DFT results

## ordered Mg0.5Hg0.5Se (11-20) surface (space group R3m), film 6.4 angstroms in thickness
r2SCAN results
surface energy σ: 0.38 J m-2

## N1 Zr2 (001) surface (space group P42/mnm), film 8.2 angstroms in thickness
LDA results
near-Fermi-level density of states (DOS, window half-width ≈ 0.2 eV): 0.899 states/eV per atom

## spinel Sn3N4, Vac_N^0 center, 28-atom simulation cell, Sn-rich chemical potentials
PET-OMat-S (machine-learned potential) results
E_f: 1.25 eV

## orthorhombic CaZrO3 (space group Pnma)
PBE results
calculated lowest direct band-gap energy E_dir: 4.010 eV

## wurtzite GaAs
PBE+D3(BJ) results
calculated lowest direct band-gap energy E_dir: 0.357 eV
lab value: GaAs (zincblende, F-43m): band gap 1.42 eV (298 K)

## InGa3As3Sb (space group Cm), (010) surface, 10.4 Å film
PBEsol results
surface energy σ: 0.55 J m-2

## Ge1 Li1 (001) surface (space group I41/amd), film 17.1 angstroms in thickness
PBEsol results
electron work function: 3.35 eV

## Co1 O5 Zn4 (space group Immm)
PBE results
largest atomic spin magnetic moment: 2.573 μ_B

## ordered Hf0.5Zr0.5Ge0.5Si0.5O4 (space group I-4)
PBEsol results
bulk modulus: 237 GPa

## Fe1 Mn1 Ni2 (100) surface (space group I-4m2), film 5.3 angstroms in thickness
PBEsol results
electron work function: 4.14 eV

## ordered InTe0.5Se0.5 (space group P3m1)
r2SCAN+D3(BJ) results
me*: 0.10 m₀

## ordered Sn0.5Si0.5O2 (100) surface (space group Pmn21), film 4.4 angstroms in thickness
HSE06@PBE results
CBM depth below vacuum: 6.77 eV

## Ca1 Cu1 P1 (space group P63/mmc)
r2SCAN results
remark: doubtful: so small a gap may close between the k-points
calculated band-gap energy: 0.03 eV
lab value: Ca1 Cu1 P1 (hexagonal, planar Cu-P sheets, P63/mmc): optical gap 2.5 eV (film, optical transmission and reflection)

## C1 Si5 Sn2 (space group P-42m)
PET-OMat-S (machine-learned potential) results
bulk modulus: 80 GPa

## As2 Co1 Fe1 (space group Pmn21)
MACE-MPA-0 (machine-learned potential) results
formation enthalpy: -0.26 eV/atom

## ordered Cd0.6Zn0.4Se0.8Te0.2 (010) surface (space group Cm), film 6.5 angstroms in thickness
PET-MAD-S 1.6 (machine-learned potential) results
surface energy σ: 0.39 J m-2

## B1 PbSe, I_Se center, 25% I-doped
r2SCAN+rVV10 results
calculated largest energy gap near the Fermi level: 0.558 eV
calculated ε(lowest unoccupied) − ε(highest occupied): 0.000 eV
lab value: undoped PbSe (rocksalt, Fm-3m): band gap 0.26 eV (direct)

## monoclinic CaC2-II (010) surface, film 6.1 angstroms in thickness
r2SCAN results
CBM depth below vacuum: 2.93 eV

## ordered CdSe0.5Te0.5 (11-20) surface (space group P3m1), film 11.0 angstroms in thickness
r2SCAN+D3(BJ) results
remark: doubtful: it includes the strain energy of another functional's geometry
surface energy σ: 0.36 J m-2

## As1 B3 Ga1 N3 (space group Cm), sheet, 1 ML
LDA results
remark: doubtful
CBM depth below vacuum: 3.29 eV

## CaZn3O4 (space group Amm2), N substituting for O (next to 2 Ca and 2 Zn), 12.5% N
r2SCAN results
unit cell dimension a: 3.348 Å
unit-cell edge length b: 7.905 Å
unit-cell edge length c: 8.400 Å
average distance from the impurity site to the 4 nearest atoms: 2.065 Å
ΔV/V (per-atom volumes): 1.373 %

## As1 In6 P4 Sb1 (space group Cm), Se_P center (site 1 of 4), 12.5% Se-doped
r2SCAN results
unit cell dimension a: 22.37 Å
unit-cell edge length b: 4.329 Å
unit-cell edge length c: 7.464 Å
average distance from the impurity site to the 4 nearest atoms: 2.766 Å
ΔV/V (per-atom volumes): 2.469 %

## Cs3P2Br7Cl2 (space group Cm)
r2SCAN results
formation enthalpy: -1.28 eV/atom

## ordered Sr0.5Ca0.5TiO3, (100) film, t ≈ 8 Å, outermost O atoms replaced with S
PBE0+D3(BJ) results
ionisation energy: 8.16 eV

## ordered Sc0.75Al0.25N (space group I4/mmm)
PBE results
calculated largest energy gap near the Fermi level: 0.380 eV
calculated ε(lowest unoccupied) − ε(highest occupied): 0.380 eV

## hexagonal Na3P (0001) surface (space group P63/mmc), film 4.4 angstroms in thickness
PBEsol results
surface energy σ: 0.36 J m-2

## In2Ga2Se3Te (space group P3m1), neutral Se vacancy (site 1 of 3), 32-atom cell, from the pure elements
LDA results
remark: doubtful: it includes the strain energy of another functional's geometry
E_f: 2.42 eV

## F1 K1, (110) film, t ≈ 11 Å, outermost K atoms replaced with Ag
PBEsol results
average nearest-neighbor distance: 2.473 Å
thickness excluding van der Waals radii: 8.903 Å
first-neighbor distance from a substitutional site to the film's host atoms: 2.359 Å

## Al1 Ga1 In1 N3 (space group P3m1), C_N center (next to 1 Al and 3 Ga), 5.56% C-doped
HSE06 results
calculated ε(lowest unoccupied) − ε(highest occupied): 0.000 eV

## PtTe2 (space group P-3m1), (11-20) surface, 10.1 Å film
SevenNet-l3i5 (machine-learned potential) results
surface energy σ: 0.60 J m-2

## MgSiO3 (space group Imm2), Al substituting for Si (site 1 of 2), 25% Al
PBE results
unit cell dimension a: 2.852 Å
unit-cell edge length b: 10.83 Å
unit-cell edge length c: 5.896 Å
average distance from the impurity site to the 6 nearest atoms: 1.901 Å
ΔV/V (per-atom volumes): 2.715 %

## Cr1 Mo3 N4 (11-20) surface (space group P-6m2), film 7.0 angstroms in thickness
PBE results
remark: doubtful
average nearest-neighbor distance: 2.042 Å
height difference between the highest and lowest nuclei in the film: 5.656 Å
shortest interatomic distance: 1.890 Å